Computed values

Compound  Symmetry  Case  Functional  Volume per atom [Å3/atom]  experiment
V3P  Pm-3n  -  SevenNet-0 (machine-learned potential)  12.5  -
Ca5MgSSe5  Cm  -  DFT-LDA  23.5  -
monoclinic AgHg₂InTeSe₃  No. 8  -  GGA-PBEsol  29.4  -
stannite-type Cu₂CdGeTe₄  -  +1.6% [001] uniaxial strain  MS1  28.4  -
Sn6SiC  P3m1  -  GFN1-xTB (tight binding)  26.4  -
triclinic CuHg₂AlTeS₃  No. 1  -  HISS+SOC  23.6  -
rhombohedral WTi₅  No. 155  -  MACE-MPA-0 (machine-learned potential)  16.9  -
rhombohedral In₂Ga₃As₄Sb  No. 160  biaxially strained by -1% in the (0001) plane  HSE  26.0  -
monoclinic Ca₅Te₃SSe  No. 8  -  GGA-PBEsol  28.1  -
monoclinic HgMgZnS₂Se  No. 6  -  vdW-DF3-opt1  23.5  -
HfTiAgCu  P4mm  -  mBEEF  16.5  -
tetragonal SnGe₄C  No. 119  pressurized to 3 GPa  HISS  19.4  -
cubic TiWMoIr  No. 216  -  PET-OMat-S (machine-learned potential)  15.4  -
CsKTe  P4/nmm  -  HSE  48.1  -
NiGe  P4/nmm  -  r²SCAN  13.0  NiGe (Pnma): volume 13.40 Å³/atom (diffraction)
Ca3MgF8  Immm  -  DFT-LDA  14.0  -
orthorhombic Rb₂AsPSe₆  No. 44  -  HSE  34.2  -
trigonal B₂Al₄N₅P  No. 156  -  revTPSS  10.3  -
orthorhombic Ga₃AlSb₂As₂  No. 42  -  TM  25.5  -
PbB2GeO6  R-3  -  r²SCAN  11.0  -
GaAl2NAs2  Cm  -  GGA-PBEsol  18.7  -
ZnCN2  I-42d  -0.5% uniaxial strain along [110]  r²SCAN  13.0  unstrained ZnCN2 (I-42d): volume 13.16 Å³/atom (293 K, diffraction)
cubic BaSrCuAg  No. 216  -  DFT-LDA  27.1  -
tetragonal ZrNbSb  No. 139  biaxially strained by -1% in the (100) plane  PET-MAD-S 1.6 (machine-learned potential)  21.1  -